AlInMgO4 [Imma] by SevenNet-0+D3(BJ) (machine-learned potential) => volume 11.3 Å3/atom
Cu2O [Pn-3m], +2.4% biaxial strain in the (001) plane by WC => theoretical electronic band gap 0.40 eV [measured: unstrained Cu2O (cuprite, Pn-3m): band gap = 2.17 eV]
KGeI3 [R3m] by LDA (remark: doubtful: the gap is so narrow that the bands may be inverted) => me* 0.16 m_e
LiMg2 [P63/mmc] by MEAM (force field) => volume 21.7 Å3/atom
D022 tantalum trialuminide, uniaxial strain ∥ [110]: +1% by PET-OMat-S (machine-learned potential) => E(ε) − E(0) 1.212 meV per atom, σ (uniaxial, tension positive) 2.461 GPa
Sn3V2S8Se2 [P3m1] by PBE+D3(BJ) => volume 20.7 Å3/atom
AlNaTe2 [I4/mcm], ε_biax = -1.5% in the (001) plane, all other strains zero by PBE => hole effective mass (harmonic mean over directions) 0.722 m_e, E(ε) − E(0) 2.195 meV per atom, half-trace of the in-plane stress tensor (compression negative) -0.808 GPa
BaSrZr2O6 [Fm-3m] by PBEsol (remark: without LO-TO splitting) => maximum zone-center phonon frequency (no LO-TO splitting) 824 cm⁻¹
Li2O (lithia) [Fm-3m] by GW (G0W0@PBE) => theoretical electronic band gap 7.37 eV [measured: band gap = 8.0 eV (single crystal)]
CdCl2-type nickel dichloride, under biaxial strain of +1% in the (0001) plane by r2SCAN+rVV10 => magnetic moment 0.67 μB/atom
Zn4SiGe3N8 [P1] by r2SCAN => unit cell dimension a 5.415 angstrom, unit cell dimension b 5.433 angstrom, c 6.339 angstrom, D_calc 5.519 g/cm³, average nearest-neighbor distance ⟨dNN⟩ 1.853 angstrom, min. Si–1NN distance 1.745 angstrom
ThCr2Si2-type BaCo2As2 [I4/mmm] by PBEsol => volume 19.0 Å3/atom
Cs2Ge2Cl3Br3 [Cm], under biaxial strain of +1.2% in the (001) plane by LDA => me* 0.11 m_e
H2TeO4 (metatelluric acid) [P212121], under biaxial strain of -2.25% in the (001) plane by PBE0@PBE => theoretical smallest direct gap 4.393 eV
TaW2ZrSi4 [Pm] by SevenNet-l3i5 (machine-learned potential) => incompressibility 206 GPa
TaZrHf2Se8, freestanding sheet, uniaxial strain εyy = +0.5%, y in-plane and ⊥ shortest lattice vector by PET-OMat-S (machine-learned potential) => E(ε) − E(0) 0.209 meV per atom, in-plane uniaxial stress (+ tensile, − compressive) 0.327 N/m
Ge4SSe3 [P-1] by PET-MAD-S 1.6 (machine-learned potential) (remark: doubtful: it includes the strain energy of another functional's geometry) => E_f -0.19 eV atom⁻¹
Ga3InSe2S2 [P3m1], under biaxial strain of +1% in the (0001) plane by HSE06@PBE => theoretical electronic band gap 1.45 eV
Zr3HfO8 [I-42m] by SevenNet-l3i5 (machine-learned potential) => volume 11.6 Å3/atom
PbMg7Se6Te2 [Amm2], uniaxial strain ∥ [001]: -2.4% by HSE06@PBE => theoretical smallest direct gap 2.572 eV
AlIn3O6 [R3] by PBE => volume 12.0 Å3/atom
Al5InP6 [P3m1] by PET-OMAD-S+D3(BJ) (machine-learned potential) => volume 20.7 Å3/atom
Pb2TeSe [Pmc21] by HSE06 (remark: doubtful: differences from other cells or methods may come from unequal k-meshes, smearings or other settings) => theoretical electronic band gap 0.71 eV [measured: PbSe0.5Te0.5 (alloy, Fm-3m): band gap = 0.3 eV (300 K, optical gap)]
GaAlIn2O6 [Cm] by PBE => me* 0.22 m_e
In2AlScO6 [R3], under biaxial strain of +1.2% in the (10-10) plane by PBEsol => me* 0.32 m_e
AgNO3 (silver(I) nitrate) [R-3c], at the lattice parameters of NaNO3 by PBEsol => lowest optical phonon frequency at Γ (imaginary shown as negative) -34.62 cm⁻¹, ⟨ε∞⟩ 4.336, polarization-averaged long-wavelength refractive index 2.082 [measured: unstrained AgNO3 (Pbca): refractive index = 1.744 (293 K)]
sinoite (disilicon dinitride oxide) by MACE-MPA-0 (machine-learned potential) => isotropic shear modulus μ (Hill approximation) 93.40 GPa, VRH Young's modulus 225.3 GPa, Voigt-Reuss-Hill Poisson ratio ν_VRH 0.206, polycrystalline longitudinal elastic wave velocity vl 9.620 km s⁻¹, transverse acoustic velocity vT in polycrystalline form 5.851 km s⁻¹, Debye temperature ΘD from the average sound velocity 836.1 K [measured: shear modulus = 100 GPa (ceramic, extrapolated to zero porosity, MgO additive, ultrasonic phase comparison), Young's modulus = 222 GPa (ceramic, hot pressed with 5 wt% MgO, 99% dense), Poisson's ratio = 0.2 (ceramic, extrapolated to zero porosity, MgO additive, ultrasonic phase comparison)]
β-Sn-type indium(III) antimonide, under biaxial strain of +0.5% in the (001) plane by LDA => density of states within about 0.2 eV of the Fermi energy 0.423 states/eV per atom, Fermi velocity averaged over the Fermi surface 11.67 10⁵ m/s
fcc gold by r2SCAN => stiffness matrix element C44 26.68 GPa [measured: C44 = 42.4 GPa (fcc, single crystal, 300 K)]
In4GeO8 [C2/m] by PBE (remark: doubtful: it includes the strain energy of another functional's geometry) => E_f -1.46 eV atom⁻¹
In2GaAlS6 [R3] by MACE-MPA-0 (machine-learned potential) (remark: without LO-TO splitting) => maximum zone-center phonon frequency (no LO-TO splitting) 331 cm⁻¹
Pb3Mg2As3 [P4mm] by MACE-MPA-0 (machine-learned potential) => lowest optical phonon frequency at Γ (imaginary shown as negative) 23.12 cm⁻¹